DFT results

Compound; Space group; Case; Method; Remark; Result; observed
ScBN2; #8; -; DFT-PBE; -; mean atomic volume 9.8 Å^3/atom; -
Li2TlPb; Fm-3m; on the lattice of Li2CdPb; PET-OMat-S (machine-learned potential); -; "vL (polycrystal) 2.743 km s⁻¹; polycrystalline transverse sound velocity 1.508 km s⁻¹; elastic Debye temperature θD 183.8 K"; -
ordered Sn0.5Si0.5O2; #65; uniaxial [100] strain of +1%; DFT (LDA); -; calculated smallest direct gap 2.306 eV; -
weberite-type TaY3O7; #20; uniaxial [010] strain of +2%; DFT-PBEsol; -; "mh* (harmonic average over directions) 1.797 m0; E_strain 3.755 meV/atom; σ_uniaxial (tensile > 0) 4.802 GPa"; -
ordered SrHf0.5Zr0.5O3; #87; -; CHGNet 0.3.0 (machine-learned potential); -; mean atomic volume 14.1 Å^3/atom; -
MoZrHf2N4; #156; -; DFT-PBE; -; DOS near EF (about ±0.2 eV) 0.383 states/eV per atom; -
ordered ZnSe0.4Te0.6; #119; uniaxial [001] strain of +3%; Stillinger-Weber (force field); -; mean atomic volume 26.4 Å^3/atom; -
Mg2PbSe3; #164; -; DFT-PBE; without LO-TO splitting; maximum zone-center phonon frequency (no LO-TO splitting) 286 1/cm; -
PdRuMn6; #187; -; WC; doubtful: it includes the strain energy of another functional's geometry; ΔHf 0.01 eV per atom; -
Pb4Pt; #68; -; DFT (LDA); -; DOS near EF (about ±0.4 eV) 0.426 states/eV per atom; -
hexagonal diamond Si; P63/mmc; +2.4% uniaxial strain along [1-100]; DFT-PBEsol; -; average lateral strain -0.457 %; -
Sn3S2Se; #12; Immm-ordered; SevenNet-0 (machine-learned potential); -; mean atomic volume 26.0 Å^3/atom; -
BiAuTe2O8; #3; at a pressure of 12 GPa; SevenNet-0 (machine-learned potential); -; mean atomic volume 12.8 Å^3/atom; -
WSeTe; -; two-dimensional crystal; DFT-HSE06; -; calculated smallest direct gap 1.839 eV; -
Mn5Cr3O12; #148; -; DFT-r2SCAN; -; magnetization M 1.45 μ_B/atom; -
ordered Ge0.5Si0.5P; #156; -; DFT-HSE06; -; calculated smallest direct gap 1.847 eV; -
MoSSe; -; sheet; SCAN; -; IP 5.82 eV; -
hexagonal rhenium diboride; -; uniaxial [1-100] strain of +1%; PET-OMat-S (machine-learned potential); without LO-TO splitting; maximum zone-center phonon frequency (no LO-TO splitting) 769 1/cm; -
CdCoO2; Pmc21; spins alternating (001) planes; PBE+U; doubtful: it includes the strain energy of another functional's geometry; E − E(FM start) -27.88 meV per Co atom; -
ordered Ge1.5Si1.5N4; #174; -; DFT-PBEsol; -; mean atomic volume 11.4 Å^3/atom; -
PdIn; Pm-3m; -3% uniaxial strain along [110], other dimensions held; DFT-PBEsol; -; "average distance from each atom to its closest neighbor 2.753 Å; shortest center-to-vertex distance in the In coordination polyhedron 2.753 Å; longest In–X distance (X = first-shell neighbor) 2.809 Å"; -
diaspore (HAlO2); -; -; MACE-MPA-0+D3(BJ) (machine-learned potential); -; ΔHf -2.53 eV per atom; formation enthalpy = -238.6 kcal/mol (diaspore)
PdCo3; P-6m2; -; PET-OMat-S (machine-learned potential); -; "elastic tensor component C44 69.31 GPa; Poisson's ratio (Hill) 0.301; vL (polycrystal) 5.455 km s⁻¹; polycrystalline transverse sound velocity 2.909 km s⁻¹; elastic Debye temperature θD 420.9 K"; -
Cr2HfSr3O9; #12; -; DFT-r2SCAN; -; magnetization M 0.13 μ_B/atom; -
HgCuAg; #74; -; r2SCAN+rVV10; doubtful: it includes the strain energy of another functional's geometry; ΔHf 0.16 eV per atom; -
Hg4SSe3; Cm; -; DFT (LDA); -; lowest zone-center optical phonon frequency (negative if imaginary) 19.09 1/cm; -
NiCoFeMn; #25; biaxial ε∥ = -0.8%, (001) plane; r2SCAN+rVV10; -; "DOS near EF (about ±0.2 eV) 0.725 states/eV per atom; average Fermi velocity 3.326 10⁵ m/s; electron spin polarization in an energy window around EF -44.95 %; maximum local spin moment 3.236 μ_B"; -
epsilon-cobalt monosilicide; -; -; PET-OMat-S (machine-learned potential); -; "vL (polycrystal) 7.485 km s⁻¹; polycrystalline transverse sound velocity 4.178 km s⁻¹; elastic Debye temperature θD 625.3 K"; Debye temperature = 625 K (single crystal, from elastic constants, from measured low-temperature elastic constants)
TiSiC2; #156; biaxial ε∥ = +1.5%, (0001) plane; DFT-PBEsol; -; calculated smallest direct gap 1.099 eV; -
NbCrS4; #187; biaxial ε∥ = +1.2%, (0001) plane; rVV10; doubtful; lattice strain Δd/d0 of the (0001) planes -0.473 %; -
TaS2; -; sheet, on the lattice of TaSe2; DFT-PBEsol; -; lowest zone-center optical phonon frequency (negative if imaginary) 201.0 1/cm; -
SiO2; P6222; +1.5% biaxial strain in the (10-10) plane; GLLB-SC; -; average electron effective mass 0.56 m0; SiO2 (amorphous): electron mass = 0.5 m_e (film, tunnelling effective mass, thermally grown thin oxide, Fowler-Nordheim tunnelling)